{"formula": "Ru", "sg": "P6₃/mmc", "xc": "GFN1-xTB (tight binding)", "remark": "without LO-TO splitting", "highest zone-center phonon [cm-1]": 180}
{"formula": "α-PbO2-type O₂Sn", "xc": "PBEsol", "remark": "without LO-TO splitting", "highest zone-center phonon [cm-1]": 713, "expt.": "O2Sn (rutile (cassiterite), P42/mnm): highest zone-centre phonon 773 cm⁻¹ (Raman)"}
{"formula": "Sn2GeSe6", "sg": "P-31m", "xc": "LDA", "remark": "without LO-TO splitting", "highest zone-center phonon [cm-1]": 254}
{"formula": "BaSr2MgSi2O8", "sg": "P-3m1", "xc": "SevenNet-0+D3(BJ) (machine-learned potential)", "remark": "without LO-TO splitting", "highest zone-center phonon [cm-1]": 989}
{"formula": "Al₂CuNi", "sg": "P4/mmm", "xc": "PET-OMat-S (machine-learned potential)", "remark": "without LO-TO splitting", "highest zone-center phonon [cm-1]": 346}
{"formula": "GaN", "sg": "Fmm2", "case": "at 1.5 GPa", "xc": "rVV10", "remark": "without LO-TO splitting", "highest zone-center phonon [cm-1]": 705, "expt.": "GaN (F-43m) at ambient pressure: highest zone-centre phonon 552 cm⁻¹"}
{"formula": "Hf3NbO8", "sg": "P2/m", "xc": "PET-OMat-S (machine-learned potential)", "remark": "without LO-TO splitting", "highest zone-center phonon [cm-1]": 765}
{"formula": "rock-salt BrNa", "case": "-1.2% biaxial strain in the (001) plane", "xc": "PBE", "remark": "without LO-TO splitting", "highest zone-center phonon [cm-1]": 138, "expt.": "BrNa (Fm-3m): highest zone-centre phonon 135 cm⁻¹ (film, far-infrared transmission)"}
{"formula": "ordered HgSe₀.₅Te₀.₅", "sg": "P3m1", "case": "+3% uniaxial strain along [11-20]", "xc": "PBEsol", "remark": "without LO-TO splitting", "highest zone-center phonon [cm-1]": 159}
{"formula": "Cd₂Ga₂O₅", "sg": "P3̄m1", "case": "at 4 GPa", "xc": "LDA", "remark": "without LO-TO splitting", "highest zone-center phonon [cm-1]": 549}
{"formula": "Co₃La₇", "sg": "P6₃mc", "xc": "MACE-MPA-0 (machine-learned potential)", "remark": "without LO-TO splitting", "highest zone-center phonon [cm-1]": 125}
{"formula": "AlGa₂N₄Sc", "sg": "P4̄2m", "case": "at 16 GPa", "xc": "PBEsol", "remark": "without LO-TO splitting", "highest zone-center phonon [cm-1]": 749}
{"formula": "Ge₂MoSi₂W", "sg": "P4mm", "xc": "PET-MAD-S 1.6 (machine-learned potential)", "remark": "without LO-TO splitting", "highest zone-center phonon [cm-1]": 376}
{"formula": "As₂Na₂Pd", "sg": "Cmcm", "xc": "PBE", "remark": "without LO-TO splitting", "highest zone-center phonon [cm-1]": 275}
{"formula": "GaIn₃SSe₃", "sg": "P3m1", "case": "-1.2% biaxial strain in the (0001) plane", "xc": "PET-OMat-S+D3(BJ) (machine-learned potential)", "remark": "without LO-TO splitting", "highest zone-center phonon [cm-1]": 285}
{"formula": "Ga₂LiPd", "sg": "Fm3̄m", "xc": "vdW-DF2", "remark": "without LO-TO splitting", "highest zone-center phonon [cm-1]": 251}